First-principles data

compound	space group	case	measured	theory	remark	result
CuTeSe	P213	-	-	optPBE-vdW	-	N(E) within ~0.4 eV of E_F 0.653 states/eV per atom
cubic TiRuFeAl	F-43m	-	-	MACE-MPA-0 (machine-learned potential)	-	polycrystalline shear modulus in the Voigt-Reuss-Hill approximation 113.6 GPa; modulus of elasticity (Hill average) 285.9 GPa; C11 358.4 GPa; C12 116.7 GPa; C44 108.9 GPa; polycrystalline Poisson's ratio ν (Hill average) 0.259
trigonal Zr6AlTe2	P31m	Se_Te center, 1/6 substitution	-	r2SCAN meta-GGA	-	cell parameter a 7.561 Å; unit-cell parameter c 3.968 Å; average distance from the dopant site to its 9 nearest neighbors 2.928 Å; volumetric strain based on volume per atom -1.369 %
tetragonal ScAg8	I4/mmm	(110) face, 6.1 Å thin film	-	HISS	-	N(E) within ~0.2 eV of E_F 0.357 states/eV per atom
triclinic In3Ga2P4Sb	P1	Ga_Sb^× center, 40-atom cell, chemical potentials of the pure elements	-	mBEEF	doubtful: it includes the strain energy of another functional's geometry	energy of formation 1.69 eV
rhombohedral HfZrAsP	R3m	(11-20) face, 7.3 Å thin film	-	DFT (PBEsol)	-	work function 3.99 eV
hexagonal Y3PdIn2Al3	P-62m	(10-10) face, 18.5 Å thin film	-	DFT-LDA	-	N(E) within ~0.2 eV of E_F 0.540 states/eV per atom
ZrHgS2	C2/c	(100) surface, 6.2 Å film	-	rMGGAC	-	ionisation energy 5.45 eV
RuRh	-	(10-11) slab, t_film ≈ 9 Å, surface ∥ parent {20-21}_hex, Co replacing the outermost Rh	-	r2SCAN meta-GGA	-	N(E) within ~0.2 eV of E_F 1.052 states/eV per atom; spin polarization near E_F -4.67 %; largest atomic spin magnetic moment 2.174 μ_B
trigonal Cr2Ti3NbN6	P3m1	-	-	HSE06 hybrid DFT	-	N(E) within ~0.4 eV of E_F 0.251 states/eV per atom; spin polarization near E_F -9.79 %; largest atomic spin magnetic moment 2.569 μ_B
orthorhombic Ga2SeS	Pmn21	-	-	HSE06+D3(BJ)	-	theoretical largest eigenvalue gap in the neighborhood of the Fermi level 2.130 eV; theoretical HOMO-LUMO gap 2.130 eV
monoclinic Ta6NbN7	Pm	W_Ta center (site 2 of 3), 1/12 substitution	-	r2SCAN meta-GGA	-	energy of substitution 1.94 eV
TiV6Mn2	C2/m	(100) surface, 17.6 Å film	-	HSE06 hybrid DFT	-	N(E) within ~0.2 eV of E_F 0.684 states/eV per atom
monoclinic In2AlPSb2	Cm	Mg_Al center (next to 2 P and 2 Sb), 1/6 substitution	-	DFT-LDA	doubtful: it includes the strain energy of another functional's geometry	energy of substitution -0.02 eV
tetragonal WPdNi6	P4/mmm	Pt_Pd center, 1/4 substitution	-	r2SCAN meta-GGA	-	N(E) within ~0.4 eV of E_F 0.968 states/eV per atom
tetragonal MnNi2Zn	I4/mmm	(100) face, 5.6 Å thin film	-	DFT (PBEsol)	-	theoretical energy gap 0.00 eV
cubic CaTcF6	Fm-3m	(001) face, 8.3 Å thin film	-	DFT (PBEsol)	-	N(E) within ~0.2 eV of E_F 1.952 states/eV per atom
rhombohedral Co2Al3	R-3m	(10-11) face, 9.4 Å thin film	-	DFT (PBEsol)	-	N(E) within ~0.2 eV of E_F 0.817 states/eV per atom; spin polarization near E_F -19.54 %; largest atomic spin magnetic moment 1.117 μ_B
triclinic MnBiVO5	P1	Ti_V center, 1/4 substitution	undoped MnBiVO5 (P-1): band gap 1.8 eV (powder, diffuse reflectance)	HSE06 hybrid DFT	-	theoretical largest eigenvalue gap in the neighborhood of the Fermi level 2.567 eV; theoretical HOMO-LUMO gap 2.567 eV; net μ_spin per cell 1 μ_B; largest atomic spin magnetic moment 4.380 μ_B
tetragonal Mg2Sc2Pd5Pt7	I-42m	-	-	DFT-LDA	doubtful: it includes the strain energy of another functional's geometry	enthalpy of mixing ΔH_mix from the P4/mmm end members MgScPd6 and MgScPt6 -3.932 meV/atom
cubic Rh2ZnGe	Fm-3m	(110) face, 6.3 Å thin film	-	DFT (PBEsol)	-	E_surf 1.46 J m⁻²
orthorhombic Ti3AlB4	Pmmm	V_Ti^× center (12-fold site), 32-atom cell, chemical potentials of the pure elements	-	OFR2	doubtful: it includes the strain energy of another functional's geometry	energy of formation 5.07 eV
tetragonal V4Ru3Co	P4/mmm	(110) face, 8.4 Å thin film	-	r2SCAN meta-GGA	doubtful	⟨d_NN⟩ 2.478 Å; film thickness (nucleus to nucleus) 6.538 Å; minimum distance between any two atoms 2.390 Å
HfGeO4	Cmmm	(010) surface, 13.3 Å film	-	DFT (PBEsol)	-	electron affinity (EA) 6.02 eV
β-TaNO	-	Co_Ta center, 1/8 substitution	-	PBEsol+DMFT	-	maximum long-time d-shell magnetic moment in the paramagnetic phase 0.061 μ_B; maximum equal-time d-shell moment 1.436 μ_B
SrAg2GaSn	I4mm	-	-	r2SCAN+rVV10	-	N(E) within ~0.4 eV of E_F 0.409 states/eV per atom
trigonal Pt2AuTe3	P-3m1	(0001) face, 5.1 Å thin film	-	SOGGA	doubtful: it includes the strain energy of another functional's geometry	E_surf 0.38 J m⁻²
orthorhombic Sr2PdAuIn4	Amm2	(010) face, 11.4 Å thin film	-	BEEF-vdW	doubtful: it includes the strain energy of another functional's geometry	E_surf 0.73 J m⁻²
tetragonal RuIrCuAl	P4mm	(110) face, 4.0 Å thin film	-	HISS+SOC	-	work function 4.82 eV
orthorhombic PbO2	Pnma	S_O center (4-fold site), 12.5% S-doped	-	OFR2	doubtful: the average over energy may be far from the value at the Fermi level itself, and can even change the other way	N(E) within ~0.4 eV of E_F 0.173 states/eV per atom
monoclinic Ca5VO6	C2/m	Vac_Ca^× center (site 2 of 3), 36-atom host supercell	-	HISS	not the ground state	theoretical HOMO-LUMO gap 3.584 eV; net μ_spin per cell 7 μ_B; largest atomic spin magnetic moment 2.502 μ_B
rhombohedral LaRuCo2	R3m	Ca_La center, 1/8 substitution	-	PBEsol+DMFT	-	maximum long-time d-shell magnetic moment in the paramagnetic phase 0.747 μ_B; maximum equal-time d-shell moment 1.611 μ_B